{"compound": "rhombohedral CrO6Sc3", "space_group": "R-3, rhombohedral", "method": "vdW-DF-cx", "remark": "without LO-TO splitting", "highest zone-center phonon [cm-1]": 680}
{"compound": "rock-salt ClLi", "space_group": "Fm-3m, cubic", "method": "PBE0", "remark": "without LO-TO splitting", "highest zone-center phonon [cm-1]": 177, "lab value": "ClLi (Fm-3m): highest zone-centre phonon = 201 cm⁻¹ (film, far-infrared transmission)"}
{"compound": "tetragonal Cu2Se4SnZn", "space_group": "I-42m, tetragonal", "method": "AM05", "remark": "without LO-TO splitting", "highest zone-center phonon [cm-1]": 222, "lab value": "Cu2Se4SnZn (I-4): highest zone-centre phonon = 236 cm⁻¹ (powder, Raman)"}
{"compound": "orthorhombic PdSe2", "method": "vdW-DF2", "remark": "without LO-TO splitting", "highest zone-center phonon [cm-1]": 226, "lab value": "highest zone-centre phonon = 271.5 cm⁻¹ (orthorhombic puckered pentagonal layered, 300 K, Raman)"}
{"compound": "diamond cubic Si", "space_group": "Fd-3m, cubic", "method": "r2SCAN0", "remark": "without LO-TO splitting", "highest zone-center phonon [cm-1]": 537, "lab value": "highest zone-centre phonon = 520 cm⁻¹ (Raman scattering)"}
{"compound": "Ti3GeC2", "space_group": "P63/mmc", "method": "MS2", "remark": "without LO-TO splitting", "highest zone-center phonon [cm-1]": 682, "lab value": "highest zone-centre phonon = 664 cm⁻¹ (highest Raman-active mode, A1g, Raman spectroscopy)"}
{"compound": "AlB2-type B2Mg", "space_group": "P6/mmm, hexagonal", "method": "vdW-DF-cx", "remark": "without LO-TO splitting", "highest zone-center phonon [cm-1]": 679}
{"compound": "beta-CrK2O4", "method": "vdW-DF2", "remark": "without LO-TO splitting", "highest zone-center phonon [cm-1]": 904}
{"compound": "AsCNb2 MAX phase", "space_group": "P63/mmc, hexagonal", "method": "PBEsol, harmonic, on the crystal relaxed again in that", "remark": "without LO-TO splitting", "highest zone-center phonon [cm-1]": 627}
{"compound": "rock-salt OSr", "space_group": "Fm-3m, cubic", "method": "B3LYP", "remark": "without LO-TO splitting", "highest zone-center phonon [cm-1]": 201, "lab value": "highest zone-centre phonon = 224.2 cm⁻¹ (TO mode)"}
{"compound": "1T-TiSe2", "space_group": "P-3m1", "method": "rev-vdW-DF2", "remark": "without LO-TO splitting", "highest zone-center phonon [cm-1]": 295}
{"compound": "tetragonal BiIO", "space_group": "P4/nmm, tetragonal", "method": "revPBE+D3", "remark": "without LO-TO splitting", "highest zone-center phonon [cm-1]": 427}
{"compound": "diamond-cubic Ge", "method": "r2SCAN0", "remark": "without LO-TO splitting", "highest zone-center phonon [cm-1]": 312, "lab value": "highest zone-centre phonon = 301 cm⁻¹ (Raman spectroscopy)"}
{"compound": "cubic InTe", "space_group": "Fm-3m, cubic", "method": "r2SCANh", "remark": "without LO-TO splitting", "highest zone-center phonon [cm-1]": 81}
{"compound": "1T-ZrS2", "space_group": "P-3m1", "method": "rev-vdW-DF2", "remark": "without LO-TO splitting", "highest zone-center phonon [cm-1]": 320, "lab value": "highest zone-centre phonon = 334 cm⁻¹ (1T trigonal, 300 K, micro-Raman spectroscopy)"}
{"compound": "hausmannite (Mn3O4)", "method": "HSEsol", "remark": "without LO-TO splitting", "highest zone-center phonon [cm-1]": 686, "lab value": "highest zone-centre phonon = 660 cm⁻¹ (tetragonal spinel, single crystal, 300 K, Raman scattering)"}